Simulation summary

## InI2, (001) film, about 11 Å thick, with Cl for the outermost I
DFT-PBEsol results
ionization energy: 6.2 eV

## FeSeS (001) (No. 198), 5.5 Å thin film
HSE12 results
ionization energy: 6.4 eV

## Pb3S2Se (010) (No. 71), 12.0 Å thin film
SG4 results
ionization energy: 4.4 eV

## GaAl2P3 (Cmc21), (110) surface, 7.6 Å film
optB86b-vdW results
ionization energy: 5.9 eV

## NaAg2AsO4 (100) (No. 121), 12.3 Å thin film
DFT (r2SCAN) results
ionization energy: 5.9 eV

## In3GaN2As2 (010) (No. 8), 7.7 Å thin film
DFT (r2SCAN) results
ionization energy: 5.2 eV

## InGa4As3Sb2 (11-20) (No. 160), 4.2 Å thin film
DFT (r2SCAN) results
ionization energy: 5.3 eV

## BaYNO (100) (No. 29), 10.7 Å thin film
hybrid DFT (HSE06) results
ionization energy: 3.1 eV

## Mn2GeI6, sheet
HSEsol results
ionization energy: 6.6 eV

## In4N3As (P3m1), (11-20) surface, 5.5 Å film
DFT (r2SCAN) results
ionization energy: 5.1 eV

## Li2Ba2SbBi (11-20) (No. 187), 12.3 Å thin film
TASK results
ionization energy: 3.1 eV

## GeS (No. 186), 2D slab, thickness 1 layer
rev-vdW-DF2 results
remark: doubtful
ionization energy: 6.7 eV
experiment: GeS (orthorhombic layered, Pnma): ionisation energy 5.74 eV (XPS)

## Sb2STe2 (No. 166), 2D slab, thickness 1 layer
r2SCAN+D3(BJ) results
ionization energy: 5.1 eV

## BaSF (C2/m), (100) surface, 5.9 Å film
DFT-PBEsol results
ionization energy: 3.4 eV

## HCdOF (010) (No. 31), 11.0 Å thin film
DFT-PBEsol results
ionization energy: 6.9 eV

## BaAgSbSe3 (001) (No. 11), 9.0 Å thin film
hybrid DFT (HSE06) results
ionization energy: 5.8 eV